DFT results

With PBEsol, we obtain for a (10$\bar{1}$0) thin film of Ta$_2$NbN$_3$ (film thickness ~14 Å, plane indexed on the ordered lattice, C replacing the outermost N atoms) an E$_{vac}$ − E$_F$ of 4.7 eV.

With PBEsol, we obtain for a neutral Si vacancy defect (next to 2 Ge, 3 Si and 5 Ti) in monoclinic ordered TiGe$_{0.5}$Si$_{1.5}$ (C2) (periodic cell with 36 atoms) a density of electronic states g(E) within roughly 0.4 eV on either side of the Fermi level of 0.456 states/eV per atom.

Calculations on orthorhombic ordered NbAs$_{0.5}$P$_{0.5}$ (010) (Imm2) (6.9 Å thick film) with PBE yield a surface energy σ of 2.4 J/m².

With PBE, we obtain for monoclinic TiNbSiGe (010) (Cm) (3.6 Å thick film) an average nearest-neighbor distance of 2.556 Å, a slab thickness between the outermost nuclei of 2.112 Å and a shortest interatomic distance of 2.540 Å.

Calculations on the (11$\bar{2}$0) surface plane of trigonal zinc silicon nitride (ZnSiN$_2$) (P3m1) (4.6 Å thick film) with PBEsol yield a surface energy σ of 1.5 J/m².

With SevenNet-0 (machine-learned potential), we obtain for tetragonal LaMn$_2$Si$_2$ (101) (I4/mmm) (7.5 Å thick film) a surface energy σ of 1.3 J/m².

With SevenNet-l3i5 (machine-learned potential), we obtain for trigonal Li$_2$AlGa$_2$As (P3m1) an E$_f$ of -0.3 eV/atom.

Calculations on a neutral Na vacancy in Na6O2BrCl (Fm-3m) (40-atom cell, from the pure elements) with PBEsol yield a formation energy of 2.8 eV.

With PBEsol, we obtain for monoclinic Co$_3$Ni$_2$ (C2/m) a cell volume per atom of 10 Å3/atom.

Calculations on fluorite-type strontium chloride (Fm$\bar{3}$m) with HSE06@PBE yield a computed E$_{gap}$ of 6.7 eV. Measurements on it find a band gap of 7.5 eV (Cl K and L2).

With SCAN, we obtain for orthorhombic Hf$_5$ScFeSb$_2$ (Amm2) a cell volume per atom of 20 Å3/atom.

With r2SCAN, we obtain for monoclinic MgCoO$_2$ (Pc) a highest spin magnetic moment among all atomic sites of 2.322 Bohr magnetons.

Calculations on monoclinic ordered Cd$_{0.6}$Zn$_{0.4}$S (010) (Cm) (4.0 Å thick film) with r2SCAN+D3(BJ) (remark: doubtful: it includes the strain energy of another functional's geometry) yield a surface energy σ of 0.5 J/m².

With r2SCAN+D3(BJ), we obtain for orthorhombic InGaAlAs$_3$ (Imm2) a lowest optical phonon frequency at Γ (imaginary shown as negative) of 61.27 cm-1.

Calculations on FeNi2O4 (Fd-3m) with RPBE (remark: doubtful) yield a density of electronic states g(E) within roughly 0.4 eV on either side of the Fermi level of 0.775 states/eV per atom.

Calculations on Cd incorporated on the Sc sublattice in rhombohedral ScGaZnO$_4$ (R3m) (1-in-4 replacement) with WC yield a net spin magnetic moment per cell of 0.993 Bohr magnetons and a highest spin magnetic moment among all atomic sites of 0.087 Bohr magnetons.

With PBE0@PBE, we obtain for a nanosheet of rhombohedral ordered In$_{0.5}$Ga$_{0.5}$S$_{0.5}$Se$_{0.5}$ (R3m) (3 monolayers) a computed E$_{gap}$ of 2.2 eV.

Calculations on a neutral Mn vacancy defect (next to 4 Co and 4 Fe) in tetragonal Fe$_2$CoMn$_2$ (I4mm) (25-atom supercell, referenced to the pure elements) with PBEsol yield a formation energy of 2.2 eV.

With PBEsol, we obtain for monoclinic LiSbS$_2$ (C2/c) a shortest interatomic distance of 2.616 Å.

With PBE, we obtain for a neutral C-on-Si antisite (site 2 of 4) in trigonal MoSi$_4$C$_5$ (P3m1) (40-atom supercell, referenced to the pure elements) a formation energy of 3.9 eV.

Calculations on a neutral B vacancy defect in orthorhombic InBAl$_2$Sb$_4$ (Pmm2) (periodic cell with 32 atoms) with revPBE+D3(BJ) yield a density of electronic states g(E) within roughly 0.4 eV on either side of the Fermi level of 0.255 states/eV per atom.

With LDA, we obtain for rhombohedral ordered CdS$_{0.5}$Se$_{0.5}$ (11$\bar{2}$0) (R$\bar{3}$m) (4.0 Å thick film) (remark: doubtful: it includes the strain energy of another functional's geometry) a surface energy σ of 0.6 J/m².

With r2SCAN+SOC, we obtain for In substituting for Al (next to 12 Al) in CuAl3 (P4/mmm) (1 in 24) a density of electronic states g(E) within roughly 0.4 eV on either side of the Fermi level of 0.323 states/eV per atom.

With PBEsol, we obtain for hexagonal ThHg$_2$ (11$\bar{2}$0) (P6$_3$/mmc) (9.7 Å thick film) a surface energy σ of 1.2 J/m².